{"compound": "trigonal Te2S3", "space_group": "P3221, No. 154", "method": "r2SCAN", "density [g cm⁻³]": 3.85, "E_hull (compound itself excluded from the hull) [meV/atom]": 44, "cohesive energy [eV per atom]": 2.64}
{"compound": "orthorhombic TlCu3ZnS3", "space_group": "Pmm2, No. 25", "method": "r2SCAN", "ΔE_f [eV per atom]": -0.4}
{"compound": "wurtzite MnO", "space_group": "P63mc", "method": "HSE06", "ΔE_f [eV per atom]": -1.9, "experiment": "MnO (Fm-3m): formation enthalpy -385.2 kJ/mol (powder, tabulated thermochemical value)"}
{"compound": "Zr3TaOs3Si2", "space_group": "P-62m", "system": "(10-11) surface", "method": "r2SCAN", "E_vac − E_F [eV]": 3.6}
{"compound": "CuAuCdO", "space_group": "P4mm", "method": "r2SCAN", "density [g cm⁻³]": 11.62, "E_hull (compound itself excluded from the hull) [meV/atom]": 22, "cohesive energy [eV per atom]": 3.44, "DOS(E_F) [per eV per atom]": 0.14}
{"compound": "orthorhombic Ti3Ta2NbMn6Ge5Si", "space_group": "Amm2, No. 38", "method": "r2SCAN", "ΔE_f [eV per atom]": -0.5}
{"compound": "YCo3Si", "space_group": "P4/nmm", "method": "r2SCAN", "ΔE_f [eV per atom]": -0.4}
{"compound": "tetragonal Sc4TcRuCdAl", "space_group": "P4/mmm, No. 123", "method": "r2SCAN", "elastic shear modulus [GPa]": 46, "Young modulus [GPa]": 121}
{"compound": "triclinic KSr2Ni2O6", "space_group": "P-1, No. 2", "method": "r²SCANh", "remark": "the magnetic order is undecided", "max. atomic moment [μB]": 0.85, "μ_0M [T]": 0.08, "energy of the lowest non-ferromagnetic order relative to the ferromagnetic state [meV per magnetic atom]": -1}
{"compound": "Sr2AgF7", "space_group": "I4/mcm", "method": "r2SCAN", "density [g cm⁻³]": 4.53, "E_hull (compound itself excluded from the hull) [meV/atom]": 109, "cohesive energy [eV per atom]": 4.19}
{"compound": "tetragonal Co4Ni4Pd", "space_group": "I4/mmm, No. 139", "method": "r2SCAN", "energy of the lowest non-ferromagnetic order relative to the ferromagnetic state [meV per magnetic atom]": 102}
{"compound": "orthorhombic Zn2Ru2O5", "space_group": "Pca21, No. 29", "method": "r2SCAN", "ΔE_f [eV per atom]": -1.2}